First-principles data

formula  space group  case  functional  remark  result  observed
LaYRe4Si2C2  Amm2  -  PW91  -  calculated band gap E_g 0.00 eV  -
K2TaBiO6  Fm-3m  hydrogen substituting for oxygen (HO), 1 in 18  GGA-PBE  -  calculated widest band gap in the vicinity of the Fermi level 1.699 eV; calculated ε(lowest unoccupied) − ε(highest occupied) 0.000 eV  -
CsKTe3  Cmc21  (110) surface, 6.9 Å film  HSE06@PBE  -  calculated band gap E_g 1.82 eV  -
SnBiSbTe4  C2/m  sheet, 1 layer  LDA  -  calculated band gap E_g 0.65 eV  -
Cd5HgS6  Cm  neutral Cd vacancy (site 3 of 5), 24-atom cell  LDA  doubtful  total magnetic moment per cell 0.315 μ_B; largest atomic spin magnetic moment 0.090 μ_B  -
Pd2HgCoO4  C2/m  (100) surface, 17.7 Å film  LDA  -  nearest-neighbor distance averaged over all atoms 1.934 Å; extent of the slab's atomic coordinates along the surface normal 16.90 Å; shortest interatomic contact 1.813 Å  -
alpha-quartz germanium oxide  -  -  LDA  -  average volume per atom 12.5 A^3/atom  volume = 13.53 Å³/atom (diffraction)
stishovite (silicon dioxide)  P42/mnm  (101) surface, 9.0 Å film  HSE06@PBE  -  calculated band gap E_g 5.76 eV  bulk SiO2 (P42/mnm): optical gap = 8.75 eV (single crystal, 290 K, optical absorption threshold)
TiTaGeSi3  C2  (100) surface, 8.5 Å film  PET-OMAD-S (machine-learned potential)  -  surface energy 2.00 J m-2  -
Ti2ZrSe4Te2  C2/m  -  PET-OMat-S (machine-learned potential)  doubtful: it includes the strain energy of another functional's geometry  formation energy -1.04 eV per atom  -
B3 aluminum antimonide  -  zinc substituting for aluminum (ZnAl), 1 in 16  GGA-PBEsol  -  lattice parameter a 6.158 Å; average distance from the impurity site to the 4 nearest atoms 2.615 Å; lattice volume change on a per-atom basis -0.500 %  -
(11-20) GeSi2C2Sn surface  P3m1  3.5 Å film  GGA-PBE  doubtful: it includes the strain energy of another functional's geometry  surface energy 0.74 J m-2  -
HfGeZr2O8  P-42m  -  GGA-PBE  -  excess enthalpy over a mechanical mixture of Pban HfZrO4 and Pban GeZrO4 -37.06 meV/atom  -
TiSiO4  Cmmm  Nb substituting for Ti, 1 in 4  MACE-MPA-0 (machine-learned potential)  -  substitution energy E_sub 1.55 eV  -
AuCu2Sn  Cmcm  (110) surface, 10.0 Å film  GGA-PBEsol  -  nearest-neighbor distance averaged over all atoms 2.593 Å; extent of the slab's atomic coordinates along the surface normal 8.597 Å; shortest interatomic contact 2.469 Å  -
(11-20) CdHg2Se3 surface  P3m1  8.7 Å film  HSE  -  conduction band minimum below the vacuum level 4.38 eV  -